PET-OMAD-S (machine-learned potential) predicts that Zr2TiCu [P4/mmm] has a V/N of 18.2 Å3/atom.
PET-OMat-S (machine-learned potential) predicts that thortveitite (Sc2Si2O7) has a V/N of 11.8 Å3/atom. Experiment gives it a volume of 11.47 Å³/atom (diffraction).
DFT-r2SCAN gives Mn8B3C [P422] a D_calc of 7.909 g/cm^3, an average nearest-neighbor distance of 2.093 Å, a cell parameter a of 4.992 Å, a c lattice constant of 4.077 Å and an average distance from the Mn site to its 15 nearest neighbors of 2.438 Å.
DFT-PBEsol gives Cs2KYCl6 [Fm-3m] (remark: without LO-TO splitting) a top zone-centre optical mode of 286 cm⁻¹.
r2SCAN+SOC gives FePtSi2 [P4/mmm] a calculated bandgap energy of 0.00 eV.
DFT-r2SCAN gives Hf2MnRh [P4/mmm] ([110] axis strained uniaxially by +1.6%) an electronic density of states near the Fermi level (within about 0.2 eV) of 0.264 states/eV per atom, a strain energy per atom of 2.620 meV/atom and a uniaxial stress σ (positive in tension) of 3.283 GPa.
DFT-r2SCAN predicts that Na2HfTeO6 [R-3] has an enthalpy of formation of -2.26 eV atom⁻¹.
DFT-r2SCAN gives In4GaP3As2 [R3m] a harmonic average of the effective mass of holes over crystal directions of 0.109 m_e.
DFT-HSE06 predicts that NaLuS2 [R-3m] (+1.5% biaxial strain in the (0001) plane) has a calculated bandgap energy of 3.41 eV.
DFT (LDA) predicts that IrPtSn4 [P4/mmm] (-0.8% isotropic strain within the (001) plane) has a V/N of 21.4 Å3/atom.
DFT-r2SCAN predicts that Li6Br2ICl3 [P1] has a frequency of the highest optical mode at Γ in the computed cell of 382.4 cm⁻¹ and a mixing energy relative to Li3BrI2 and Li3BrCl2 in the Imm2 structure of 10.09 meV/atom.
DFT-r2SCAN predicts that SrCdS2O8 [R-3] has a lowest q = 0 optical phonon frequency ν_opt (minus sign if imaginary) of 76.89 cm⁻¹, an ε∞ (isotropic average) of 2.810, a mean long-wavelength refractive index of 1.676 and an extraordinary minus ordinary refractive index of -0.012.